ordered SnSe0.5S0.5 (Pmc2_1), m/n superlattice, m = 1, n = 1 by DFT-LDA -> average volume per atom 24.7 Å³ per atom
LaThAg4 (P6/mmm), m/n superlattice, m = 2, n = 2 by DFT (r2SCAN) -> average volume per atom 23.8 Å³ per atom
ordered ZnTe0.5Se0.5 (P3m1) by Stillinger-Weber (force field) -> average volume per atom 25.6 Å³ per atom
ordered Sn0.5Ge0.5Se (Cm) by CHGNet 0.3.0 (machine-learned potential) -> average volume per atom 26.3 Å³ per atom
GeO2 (I41/amd) by DFT-LDA -> average volume per atom 10.1 Å³ per atom [expt.: GeO2 (P42/mnm): volume 9.21 Å³/atom (diffraction)]
BaSrCa2N2Cl2 (R3m), 2 + 2 superlattice by PET-MAD-S 1.6+D3(BJ) (machine-learned potential) -> average volume per atom 21.6 Å³ per atom
TaNb3C2N2 (Pmm2), m/n superlattice, m = 1, n = 1 by MACE-MPA-0 (machine-learned potential) -> average volume per atom 11.1 Å³ per atom
CoNiSi2Ge2 (R3m), m/n superlattice, m = 4, n = 4 by DFT (PBEsol) -> average volume per atom 13.7 Å³ per atom
Ge4SSeTe2 (Pm) by rev-vdW-DF2 -> average volume per atom 25.4 Å³ per atom
zinc-blende SiGe (F-43m), 1 + 1 superlattice by GFN1-xTB (tight binding) -> average volume per atom 23.1 Å³ per atom
ZrSnGeSiO8 (Pm), m/n superlattice, m = 2, n = 2 by rigid-ion Morse (force field) -> average volume per atom 10.6 Å³ per atom
Sb2FeGaO6 (R3) by MACE-MPA-0 (machine-learned potential) (remark: not the ground state) -> average volume per atom 13.5 Å³ per atom
Cu2ScAlO4 (P-6m2), m/n superlattice, m = 2, n = 2 by DFT (PBEsol) -> average volume per atom 11.2 Å³ per atom
Pd2AgSn (Fm-3m) by SevenNet-l3i5 (machine-learned potential) -> average volume per atom 17.2 Å³ per atom
TaNbW2C2N2 (Pmm2), m/n superlattice, m = 3, n = 3 by PET-OMAD-S (machine-learned potential) -> average volume per atom 10.5 Å³ per atom
Al2VSbO8 (P3m1), m/n superlattice, m = 2, n = 2 by optB88-vdW -> average volume per atom 23.2 Å³ per atom
ordered PbSe0.5S0.5 (P4/nmm), m/n superlattice, m = 2, n = 2 by MACE-MPA-0 (machine-learned potential) -> average volume per atom 28.8 Å³ per atom
HfVAl2Sb2 (F222) by MACE-MPA-0 (machine-learned potential) -> average volume per atom 19.2 Å³ per atom
K2TaNbO6 (Pmm2), m/n superlattice, m = 1, n = 1 by PET-MAD-S 1.6 (machine-learned potential) -> average volume per atom 12.9 Å³ per atom
Fe4PdPtNi2 (P4/mmm), m/n superlattice, m = 1, n = 1 by DFT (PBEsol) -> average volume per atom 12.1 Å³ per atom
Fe2CuPtNi4 (P2/m), m/n superlattice, m = 1, n = 1 by SevenNet-0 (machine-learned potential) -> average volume per atom 11.8 Å³ per atom
In2GaAlP4 (Pmm2) by DFT-LDA -> average volume per atom 22.2 Å³ per atom
InGaAsP (Pmm2), m/n superlattice, m = 1, n = 1 by DFT (PBEsol) -> average volume per atom 24.3 Å³ per atom
ordered Mg0.5Zn0.5S (P3m1) by MACE-MPA-0 (machine-learned potential) -> average volume per atom 21.7 Å³ per atom